First-principles data

intermetallic IrCuAl$_{2}$ (P4/mmm) (-1% isotropic strain within the (100) plane) was studied in r2SCAN, where its density of states within about 0.2 eV of the Fermi level equals 0.272 states/eV per atom.
intermetallic TiTa$_{2}$ (Fd$\bar{3}$m) (using the HfTa$_{2}$ cell parameters) was studied in AM05, where its density of states within about 0.2 eV of the Fermi level equals 2.125 states/eV per atom, its spin polarisation near the Fermi level equals -25.08 % and its largest spin moment on one atom equals 0.503 μB.
CoAg2Cu (R3m) (-1% uniaxial strain along [0001]) was studied in LDA, where its density of states within about 0.2 eV of the Fermi level equals 0.788 states/eV per atom, its mean Fermi velocity equals 3.876 10⁵ m/s, its spin polarisation near the Fermi level equals -61.27 %, its largest spin moment on one atom equals 1.536 μB, its energy relative to the unstrained cell equals 0.887 meV/atom and its uniaxial stress, positive in tension equals -2.174 GPa.
FeCo3PdNi3 (P-4m2) (-2.4% uniaxial strain along [001]) was studied in PBEsol, where its density of states within about 0.2 eV of the Fermi level equals 1.117 states/eV per atom, its spin polarisation near the Fermi level equals -68.44 % and its largest spin moment on one atom equals 2.571 μB.
Within PBE, intermetallic LiPd$_{2}$Cu (Fm$\bar{3}$m) (using the LiPd$_{2}$Ge cell parameters) (remark: doubtful) is found to have a density of states within about 0.2 eV of the Fermi level of 0.431 states/eV per atom.
hcp titanium was studied in r2SCAN, where its density of states within about 0.2 eV of the Fermi level equals 0.899 states/eV per atom and its mean Fermi velocity equals 3.166 10⁵ m/s.
In experiments on Pd (Fm-3m), the shear modulus is 43.44 GPa (fcc (A1)), the Young's modulus is 115 GPa, the C11 is 227.1 GPa (single crystal, 300 K) and the C12 is 176 GPa (single crystal, 300 K). face-centered cubic palladium was studied in r2SCAN, where its density of states within about 0.2 eV of the Fermi level equals 2.060 states/eV per atom, its mean Fermi velocity equals 2.914 10⁵ m/s, its shear modulus (Hill average) equals 40.88 GPa, its Young's modulus (Hill average) equals 114.2 GPa, its elastic constant C11 equals 214.0 GPa and its elastic constant C12 equals 171.5 GPa.
Within PBE, rock-salt hafnium nitride is found to have a density of states within about 0.2 eV of the Fermi level of 0.299 states/eV per atom and a mean Fermi velocity of 11.07 10⁵ m/s.
In the lab, SrRuO3 (perovskite, Pnma) shows an ordered moment of 1.4 μB (for Ru, neutron diffraction). Within PBE, cubic perovskite SRO (remark: not the ground state) is found to have a density of states within about 0.2 eV of the Fermi level of 0.397 states/eV per atom, a spin polarisation near the Fermi level of -10.91 % and a largest spin moment on one atom of 1.130 μB.
the gold cobalt arsenide AuCoAs (P$\bar{6}$2m) was studied in r2SCAN (remark: doubtful: the run may have ended in a false, metastable or unconverged electronic or spin state), where its density of states within about 0.2 eV of the Fermi level equals 0.781 states/eV per atom, its spin polarisation near the Fermi level equals -43.51 % and its largest spin moment on one atom equals 1.616 μB.
Within PBE, zirconium (Zr) (Ibam) is found to have a density of states within about 0.2 eV of the Fermi level of 1.096 states/eV per atom and an energy relative to the bcc structure of -66.67 meV/atom.
Experimentally, CrAs (MnP type) has an ordered moment of 1.7 μB (for Cr, double-helix order). NiAs-type chromium arsenide was studied in LDA, where its density of states within about 0.2 eV of the Fermi level equals 0.717 states/eV per atom, its mean Fermi velocity equals 3.106 10⁵ m/s, its spin polarisation near the Fermi level equals 18.49 % and its largest spin moment on one atom equals 2.027 μB.
Within PW91, CdCu3O4 (Pm-3m) is found to have a density of states within about 0.2 eV of the Fermi level of 0.702 states/eV per atom.
the tungsten rhenium sulfide WReS$_{4}$ (P$\bar{6}$m2) (using the WReSe$_{4}$ cell parameters) was studied in rev-vdW-DF2, where its density of states within about 0.2 eV of the Fermi level equals 0.440 states/eV per atom.
A 2D sheet of tantalum titanium molybdenum selenide TaTiMo$_{2}$Se$_{8}$ was studied in r2SCAN, where its density of states within about 0.2 eV of the Fermi level equals 0.445 states/eV per atom.
B2 CuTi was studied in revPBE (remark: doubtful), where its density of states within about 0.2 eV of the Fermi level equals 0.771 states/eV per atom and its spin polarisation near the Fermi level equals -4.90 %.
Within PBE+D3(BJ), GaNbS$_{2}$Se$_{2}$ (P2/m) (using the GaVS$_{2}$Se$_{2}$ cell parameters) is found to have a density of states within about 0.2 eV of the Fermi level of 0.312 states/eV per atom.
Within PBE, As$_{2}$Mo$_{2}$O (R$\bar{3}$m) ([0001] axis strained uniaxially by -1.5%) is found to have a density of states within about 0.2 eV of the Fermi level of 0.719 states/eV per atom.
intermetallic InAu$_{3}$ (Fm$\bar{3}$m) was studied in PBEsol, where its density of states within about 0.2 eV of the Fermi level equals 0.282 states/eV per atom, its elastic constant C11 equals 130.9 GPa, its elastic constant C12 equals 143.8 GPa and its elastic constant C44 equals 40.70 GPa.
Ga$_{2}$GeSe$_{4}$ (R$\bar{3}$m) was studied in rev-vdW-DF2, where its density of states within about 0.2 eV of the Fermi level equals 0.200 states/eV per atom.
Sn3Ge5 (P3m1) (+2.25% uniaxial strain along [11-20], other dimensions held) was studied in r2SCAN, where its density of states within about 0.2 eV of the Fermi level equals 0.113 states/eV per atom.
CSi$_{5}$ (I$\bar{4}$m2) ([100], [001] shear strain component = +1.5%) was studied in r2SCAN, where its density of states within about 0.2 eV of the Fermi level equals 0.039 states/eV per atom.
Within r2SCAN, intermetallic TiBi (P6$_{3}$/mmc) is found to have a density of states within about 0.2 eV of the Fermi level of 0.902 states/eV per atom and a mean Fermi velocity of 2.335 10⁵ m/s.
Within PBE+D3(BJ), ReSSe (P$\bar{3}$m1) is found to have a density of states within about 0.2 eV of the Fermi level of 0.631 states/eV per atom, a shear modulus (Hill average) of 30.49 GPa, a Young's modulus (Hill average) of 77.22 GPa, an elastic constant C11 of 125.5 GPa, an elastic constant C12 of 4.47 GPa and an elastic constant C13 of 40.92 GPa.